## Sr<sub>2</sub>AuBiO<sub>6</sub> [C2/m, monoclinic]
r2SCAN+D3(BJ)-ATM results
remark: doubtful: it includes the strain energy of another functional's geometry
heat of formation: -1.8 eV atom⁻¹

## NbRh [P4/mmm, tetragonal]
r²SCAN results
mean atomic volume: 16 Å³/atom
experiment: volume 15.38 Å³/atom (diffraction)

## HfPd [P2<sub>1</sub>/m, monoclinic]
vdW-DF2 results
mean atomic volume: 20 Å³/atom

## anatase HfO<sub>2</sub>
PBEsol results
remark: doubtful: two programs disagree under PBEsol
average lattice thermal conductivity at 300 K: 16.79 W m-1 K-1
κ<sub>L</sub> (⊥ c, 300 K): 21.11 W m-1 K-1
κ<sub>L</sub>,c(300 K): 8.132 W m-1 K-1
directionally averaged lattice thermal conductivity at 300 K without isotope scattering: 16.85 W m-1 K-1
experiment: HfO2 (phase not stated): thermal conductivity 1.73 W/(m K) (ceramic), thermal conductivity 1.67 W/(m K) (311 K), thermal conductivity 1.14 W/(m K) (298 to 698 K)

## PtPd2 [Cmcm]
HSE06 results
theoretical energy band gap: 0.0 eV

## Zr<sub>4</sub>ZnSiC<sub>2</sub> [P-6m2, hexagonal]
PBEsol results
mean atomic volume: 16 Å³/atom

## AlGa<sub>3</sub>Te<sub>6</sub> [P1, triclinic]
r²SCAN results
remark: doubtful
average high-frequency dielectric constant: 8.629
isotropically averaged refractive index n(λ → ∞): 2.938

## PdGeS4 [P2/m], at 4 GPa
rVV10 results
remark: doubtful: it relaxed to a cell whose proportions differ from the given one's by over 8%; without LO-TO splitting
highest optical phonon frequency at Γ: 338 cm⁻¹

## alpha-B
PET-OMAD-S (machine-learned potential) results
incompressibility: 195 GPa
experiment: B (phase not stated): bulk modulus 178 GPa (measurement temperature between 1 and 300 K)

## HgTe [F-43m, cubic], +1% axial strain in the [111] direction
PBEsol results
remark: without LO-TO splitting
highest optical phonon frequency at Γ: 108 cm⁻¹
experiment: HgTe (zinc blende, F-43m): highest zone-centre phonon 116 cm⁻¹ (film, 1.5 K, resonant Raman scattering)

## Al<sub>7</sub>P<sub>2</sub>As<sub>3</sub>Sb<sub>2</sub> [R3m, rhombohedral], under biaxial strain of -1.5% in the (10-10) plane
r²SCAN results
cell parameter along the c axis: 68.99 Å
crystallographic density D<sub>x</sub>: 3.637 g cm⁻³
average nearest-neighbor distance ⟨d<sub>NN</sub>⟩: 2.439 Å
shortest bond length from P to its first coordination sphere: 2.351 Å
longest P bond length in the first coordination shell: 2.454 Å
(10-10) out-of-plane strain: 0.977 %

## SrAuIn2Ge [I4mm], +1% uniaxial strain along [110]
r²SCAN results
lowest q = 0 optical phonon frequency ν<sub>opt</sub> (minus sign if imaginary): 51.21 cm⁻¹

## InAl<sub>3</sub>P<sub>4</sub> [Amm2, orthorhombic], external pressure of 1.5 GPa
HSE06 results
theoretical E<sub>g</sub>^dir: 2.151 eV

## CaSnAs2O8 [C2/m]
HSE06 results
lowest q = 0 optical phonon frequency ν<sub>opt</sub> (minus sign if imaginary): 58.26 cm⁻¹

## MAX-phase Ti<sub>2</sub>AlN, under biaxial strain of +1% in the (0001) plane
r2SCAN+D3(BJ) results
mean atomic volume: 13 Å³/atom

## Fe<sub>3</sub>N [P6<sub>3</sub>22, hexagonal]
PET-OMat-S (machine-learned potential) results
mean atomic volume: 10 Å³/atom
experiment: volume 10.58 Å³/atom (diffraction)

## LuScCu<sub>2</sub>O<sub>2</sub>S<sub>2</sub> [P4mm, tetragonal]
r²SCAN results
heat of formation: -2.1 eV atom⁻¹

## Cd<sub>2</sub>ZnSe<sub>3</sub> [I-4m2, tetragonal]
PBEsol results
lowest q = 0 optical phonon frequency ν<sub>opt</sub> (minus sign if imaginary): 41.36 cm⁻¹
average lattice thermal conductivity at 300 K: 5.573 W m-1 K-1
κ<sub>L</sub> (⊥ c, 300 K): 6.020 W m-1 K-1
directionally averaged lattice thermal conductivity at 300 K without isotope scattering: 5.694 W m-1 K-1
experiment: Cd2ZnSe3 (alloy, P63mc): thermal conductivity 2.449 W/(m K) (295 K, photopyroelectric diffusivity and effusivity)

## Ta<sub>2</sub>HfSiC<sub>4</sub> [P3m1, trigonal]
OFR2 results
mean atomic volume: 14 Å³/atom

## As<sub>4</sub>Te<sub>3</sub>SeCl<sub>4</sub> [P1, triclinic]
r2SCAN+D3(BJ) results
harmonic average of the effective mass of holes over crystal directions: 0.516 m₀
Voigt–Reuss–Hill shear modulus: 7.59 GPa
aggregate Young's modulus Y (VRH): 19.94 GPa
highest Γ-point phonon frequency of the simulation cell: 252.5 cm⁻¹
Poisson's ratio from the Hill-averaged bulk and shear moduli: 0.314

## WSiC<sub>2</sub> [R3m, rhombohedral]
HSE06 results
DOS within ~0.2 eV of E<sub>F</sub>: 0.313 states/eV per atom
average v<sub>F</sub>: 4.156 10⁵ m/s

## In4S4TeSe [Imm2], +1.5% shear strain between [010] and [001]
rMS-RPBEl results
strain energy: 0.363 meV/atom
τ: 0.196 GPa

## Al<sub>3</sub>GaC<sub>2</sub>O<sub>2</sub> [Fmm2, orthorhombic], +0.8% axial strain in the [010] direction
PBEsol results
remark: doubtful
static k value: 13

## HfTiMoNi [P4mm, tetragonal]
PET-OMat-S (machine-learned potential) results
lowest q = 0 optical phonon frequency ν<sub>opt</sub> (minus sign if imaginary): 95.24 cm⁻¹

## Ca<sub>2</sub>HgZnS<sub>4</sub> [R3m, rhombohedral]
evGW0@r2SCAN results
theoretical E<sub>g</sub>^dir: 2.183 eV

## HfTaB4 [Immm]
HSE06 results
DOS within ~0.2 eV of E<sub>F</sub>: 0.197 states/eV per atom

## ScAgSe<sub>2</sub> [R3m, rhombohedral]
LDA+SOC results
theoretical energy band gap: 0.6 eV

## Sb<sub>3</sub>As [R-3m, rhombohedral]
SevenNet-l3i5 (machine-learned potential) results
heat of formation: 0.0 eV atom⁻¹

## NiAs-type MgTe, under +3% shear between [1-100] and [11-20]
r2SCAN+D3(BJ)-ATM results
static k value: 18
experiment: unstrained MgTe (β, wurtzite, P63mc): static permittivity 6.1

## Ca2GaSn [Amm2]
r2SCAN+D3(BJ) results
theoretical energy band gap: 0.0 eV

## FePdPt<sub>2</sub> [P4/mmm, tetragonal], -0.75% axial strain in the [110] direction
N12 results
remark: doubtful
average v<sub>F</sub>: 2.649 10⁵ m/s
spin polarisation in the vicinity of the Fermi level: -52.66 %

## TaTiRu<sub>3</sub> [Cmcm, orthorhombic]
LDA (VWN) results
DOS within ~0.2 eV of E<sub>F</sub>: 0.507 states/eV per atom